{"compound": "trigonal VMo₂TaSe₈", "space_group": "P3m1", "system": "-0.75% uniaxial strain along [11-20]", "method": "mBEEF", "DOS within ~0.4 eV of EF [states/eV per atom]": 0.181, "near-EF spin polarization [%]": 3.81, "max. atomic spin moment ms [μ_B]": 1.309}
{"compound": "orthorhombic HfSiGe₂", "space_group": "Amm2", "method": "DFT-PBEsol", "mean atomic volume [Å³/atom]": 21.2}
{"compound": "Mn2HgS2Te", "space_group": "I-4m2", "method": "DFT-PBEsol", "remark": "not the ground state", "DOS within ~0.2 eV of EF [states/eV per atom]": 0.388, "near-EF spin polarization [%]": -34.41, "max. atomic spin moment ms [μ_B]": 4.194}
{"compound": "TiZr2C2", "space_group": "Immm", "method": "DFT-HSE06", "DOS within ~0.2 eV of EF [states/eV per atom]": 0.392}
{"compound": "hexagonal CaRh₃Ge₂", "space_group": "P6/mmm", "method": "DFT-PBEsol", "second-order elastic constant C44 [GPa]": 87.59, "Poisson's ratio (Voigt–Reuss–Hill average)": 0.276, "polycrystalline P-wave velocity [km/s]": 5.691, "polycrystalline transverse sound velocity [km/s]": 3.167, "Debye temperature ΘD from the average sound velocity [K]": 410.2}
{"compound": "hexagonal LaSH", "space_group": "P6̄m2", "method": "HSEsol", "theoretical E_gap [eV]": 2.70}
{"compound": "cubic MoMnIrGe", "space_group": "F4̄3m", "system": "+2% uniaxial strain along [001]", "method": "DFT (LDA)", "theoretical E_gap [eV]": 0.00}
{"compound": "cubic MgAuSb", "space_group": "F4̄3m", "system": "-1% biaxial strain in the (001) plane", "method": "DFT-HSE06", "mean atomic volume [Å³/atom]": 22.4}
{"compound": "Hf3S", "space_group": "P6322", "method": "DFT (LDA)", "remark": "without LO-TO splitting", "highest optical phonon frequency at Γ [cm^-1]": 450}
{"compound": "monoclinic Zn₃Pb₅Se₄Te₄", "space_group": "Cm", "method": "AM05", "hole effective mass (harmonic mean over directions) [m0]": 0.495}
{"compound": "tetragonal AmOCl", "space_group": "P4/nmm", "method": "DFT-HSE06", "mean atomic volume [Å³/atom]": 18.4, "experiment": "volume = 18.08 Å³/atom (diffraction)"}
{"compound": "Se2Te", "space_group": "C2", "method": "r2SCAN+D3(BJ)", "mean distance between the tellurium site and the 2 closest atoms [Å]": 2.604}